{"formula": "orthorhombic cesium lead bromide", "sg": "Cmcm", "case": "+1% [100] uniaxial strain", "xc": "HSE06", "unit-cell parameter a [angstrom]": 4.579, "cell length b [angstrom]": 15.26, "c lattice constant [angstrom]": 11.47, "density [g/cm³]": 4.806, "⟨d_NN⟩ [angstrom]": 3.165, "d_min(Pb–first shell) [angstrom]": 3.016, "experiment": "unstrained CsPbBr3 (orthorhombic, Pnma): density 4.86 g/cm³"}
{"formula": "tetragonal LaPdAuSn2", "sg": "P4/nmm", "xc": "r²SCAN", "unit-cell parameter a [angstrom]": 4.663, "c lattice constant [angstrom]": 10.80, "density [g/cm³]": 9.611, "⟨d_NN⟩ [angstrom]": 2.823, "d_min(Pd–first shell) [angstrom]": 2.588, "maximum first-shell bond length around palladium [angstrom]": 2.675}
{"formula": "monoclinic As2TeSeBr2", "sg": "Pm", "case": "Pm configuration, 46% heteroatomic pairs", "xc": "rVV10", "unit-cell parameter a [angstrom]": 6.361, "cell length b [angstrom]": 3.939, "c lattice constant [angstrom]": 6.885, "density [g/cm³]": 4.969, "⟨d_NN⟩ [angstrom]": 2.751}
{"formula": "ScInTe3", "sg": "Cmc21", "case": "-1.5% uniaxial strain along [100]", "xc": "HSE06+D3", "unit-cell parameter a [angstrom]": 4.226, "cell length b [angstrom]": 22.15, "c lattice constant [angstrom]": 7.074, "density [g/cm³]": 5.443, "⟨d_NN⟩ [angstrom]": 2.797, "d_min(Te–first shell) [angstrom]": 2.734}
{"formula": "TiCu2", "sg": "Cmcm", "case": "-0.75% uniaxial strain along [001]", "xc": "r²SCAN", "unit-cell parameter a [angstrom]": 7.929, "cell length b [angstrom]": 4.532, "c lattice constant [angstrom]": 4.344, "density [g/cm³]": 7.444, "⟨d_NN⟩ [angstrom]": 2.555, "d_min(Ti–first shell) [angstrom]": 2.565}
{"formula": "orthorhombic Cs3BiO4", "sg": "Imm2", "xc": "HSE06", "unit-cell parameter a [angstrom]": 6.839, "cell length b [angstrom]": 9.373, "c lattice constant [angstrom]": 7.172, "density [g/cm³]": 4.852, "⟨d_NN⟩ [angstrom]": 2.288}
{"formula": "monoclinic gallium antimonate", "sg": "C2/m", "xc": "r²SCAN", "unit-cell parameter a [angstrom]": 12.42, "cell length b [angstrom]": 3.869, "c lattice constant [angstrom]": 6.507, "density [g/cm³]": 5.682, "⟨d_NN⟩ [angstrom]": 1.903, "angle between the a and c axes of the conventional cell [deg]": 107.2, "experiment": "GaSbO4 (tetragonal, P42/mnm): density 6.57 g/cm³ (powder, from lattice parameters, X-ray density)"}
{"formula": "orthorhombic CdZn4S2Se3", "sg": "Imm2", "case": "-3% isotropic strain within the (100) plane", "xc": "HSE06", "unit-cell parameter a [angstrom]": 4.101, "cell length b [angstrom]": 3.895, "c lattice constant [angstrom]": 27.67, "density [g/cm³]": 5.071, "⟨d_NN⟩ [angstrom]": 2.398, "d_min(Se–first shell) [angstrom]": 2.422}
{"formula": "trigonal Ba3SrZn3F14", "sg": "P31m", "xc": "r²SCAN", "unit-cell parameter a [angstrom]": 7.018, "c lattice constant [angstrom]": 7.318, "density [g/cm³]": 5.116, "⟨d_NN⟩ [angstrom]": 2.163}
{"formula": "AlB2-type CrB2", "sg": "P6/mmm", "xc": "r²SCAN", "unit-cell parameter a [angstrom]": 2.981, "c lattice constant [angstrom]": 3.056, "density [g/cm³]": 5.198, "⟨d_NN⟩ [angstrom]": 1.915, "experiment": "a = 2.969 Å (hexagonal), density 5.16 g/cm³ (AlB2 type, X-ray)"}
{"formula": "triclinic Ag2Ga2STe3", "sg": "P1", "xc": "r²SCAN", "unit-cell parameter a [angstrom]": 6.142, "cell length b [angstrom]": 6.277, "c lattice constant [angstrom]": 7.235, "density [g/cm³]": 5.688, "⟨d_NN⟩ [angstrom]": 2.496}
{"formula": "monoclinic MgCdSn4O6", "sg": "Pm", "case": "+1% isotropic strain within the (001) plane", "xc": "r2SCAN+D3(BJ)", "unit-cell parameter a [angstrom]": 5.726, "cell length b [angstrom]": 4.006, "c lattice constant [angstrom]": 9.144, "density [g/cm³]": 5.602, "⟨d_NN⟩ [angstrom]": 2.088, "d_min(Mg–first shell) [angstrom]": 1.935}
{"formula": "HfTa2Pt2S10", "sg": "C2/m", "case": "at 1.5 GPa", "xc": "r2SCAN+D3(BJ)", "unit-cell parameter a [angstrom]": 12.76, "cell length b [angstrom]": 3.464, "c lattice constant [angstrom]": 13.14, "density [g/cm³]": 7.175, "⟨d_NN⟩ [angstrom]": 2.405, "d_min(Ta–first shell) [angstrom]": 2.401}
{"formula": "monoclinic Nb12WO33", "sg": "C2", "case": "+1% isotropic strain within the (100) plane", "xc": "HSE06", "unit-cell parameter a [angstrom]": 22.22, "cell length b [angstrom]": 3.848, "c lattice constant [angstrom]": 17.95, "density [g/cm³]": 4.755, "⟨d_NN⟩ [angstrom]": 1.846, "d_min(Nb–first shell) [angstrom]": 1.774, "experiment": "Nb12WO33 (C2): a = 22.3, b = 3.828, c = 17.749 Å (single crystal, single-crystal X-ray diffraction, on the paper's own axes)"}
{"formula": "orthorhombic Hf3GeN", "sg": "Cmcm", "xc": "r²SCAN", "unit-cell parameter a [angstrom]": 3.422, "cell length b [angstrom]": 11.03, "c lattice constant [angstrom]": 8.490, "density [g/cm³]": 12.89, "⟨d_NN⟩ [angstrom]": 2.338, "d_min(N–first shell) [angstrom]": 2.211}
{"formula": "KSeO4", "sg": "P-1", "case": "+1.5% uniaxial strain along [100]", "xc": "HSE06", "unit-cell parameter a [angstrom]": 5.479, "cell length b [angstrom]": 6.234, "c lattice constant [angstrom]": 6.924, "density [g/cm³]": 2.750, "⟨d_NN⟩ [angstrom]": 1.769, "d_min(O–first shell) [angstrom]": 1.447}
{"formula": "monoclinic Ru6Al4SiGe", "sg": "C2/m", "xc": "r²SCAN", "unit-cell parameter a [angstrom]": 8.409, "cell length b [angstrom]": 5.940, "c lattice constant [angstrom]": 6.634, "density [g/cm³]": 8.615, "⟨d_NN⟩ [angstrom]": 2.540, "angle between the a and c axes of the conventional cell [deg]": 108.5}
{"formula": "Ca2CrP3", "sg": "P-1", "case": "-2% biaxial strain in the (001) plane", "xc": "r²SCAN", "unit-cell parameter a [angstrom]": 5.942, "cell length b [angstrom]": 6.083, "c lattice constant [angstrom]": 7.540, "density [g/cm³]": 3.128, "⟨d_NN⟩ [angstrom]": 2.411, "d_min(Cr–first shell) [angstrom]": 2.179}
{"formula": "monoclinic C12H8AuN5O3", "sg": "C2", "xc": "r2SCAN+D3(BJ)", "unit-cell parameter a [angstrom]": 26.16, "cell length b [angstrom]": 7.013, "c lattice constant [angstrom]": 3.568, "density [g/cm³]": 2.376, "⟨d_NN⟩ [angstrom]": 1.188, "angle between the a and c axes of the conventional cell [deg]": 94.08}
{"formula": "LuTaO4", "sg": "Cmc21", "xc": "r²SCAN", "unit-cell parameter a [angstrom]": 3.819, "cell length b [angstrom]": 15.31, "c lattice constant [angstrom]": 5.360, "density [g/cm³]": 8.900, "⟨d_NN⟩ [angstrom]": 1.994, "d_min(Ta–first shell) [angstrom]": 1.863, "experiment": "LuTaO4 (phase not stated): density 9.75 g/cm³"}
{"formula": "monoclinic Fe7Si2O12", "sg": "C2/c", "xc": "r²SCAN", "unit-cell parameter a [angstrom]": 8.261, "cell length b [angstrom]": 8.259, "c lattice constant [angstrom]": 13.00, "density [g/cm³]": 4.998, "⟨d_NN⟩ [angstrom]": 1.817, "angle between the a and c axes of the conventional cell [deg]": 106.8}
{"formula": "monoclinic CuHg2AlSe4", "sg": "Cm", "case": "-1% [001] uniaxial strain", "xc": "r²SCAN", "unit-cell parameter a [angstrom]": 15.43, "cell length b [angstrom]": 4.128, "c lattice constant [angstrom]": 7.071, "density [g/cm³]": 6.630, "⟨d_NN⟩ [angstrom]": 2.458, "d_min(Cu–first shell) [angstrom]": 2.391}
{"formula": "MnPd4Cu3Ni", "sg": "Fmm2", "xc": "PBEsol", "unit-cell parameter a [angstrom]": 3.767, "cell length b [angstrom]": 11.13, "c lattice constant [angstrom]": 11.08, "density [g/cm³]": 10.44, "⟨d_NN⟩ [angstrom]": 2.547, "d_min(Pd–first shell) [angstrom]": 2.518}
{"formula": "monoclinic InBiSe2", "sg": "C2/m", "xc": "r²SCAN", "unit-cell parameter a [angstrom]": 17.55, "cell length b [angstrom]": 4.138, "c lattice constant [angstrom]": 6.808, "density [g/cm³]": 6.474, "⟨d_NN⟩ [angstrom]": 2.755, "angle between the a and c axes of the conventional cell [deg]": 91.75}